DFT results

In2Te3 (Imm2) by optB86b-vdW => volume 36.0 Å³/atom; vs measured: In2Te3 (F-43m): volume 35.18 Å³/atom (diffraction)
orthorhombic LuFeO3 by LDA => volume 9.5 Å³/atom; vs measured: volume 10.94 Å³/atom (diffraction)
kieserite-type FeSO4·H2O by r2SCAN+U => volume 10.2 Å³/atom; vs measured: volume 10.12 Å³/atom (298 K, diffraction)
CaSnO3 (Pnma) by BEEF-vdW => volume 12.9 Å³/atom; vs measured: volume 12.42 Å³/atom (diffraction)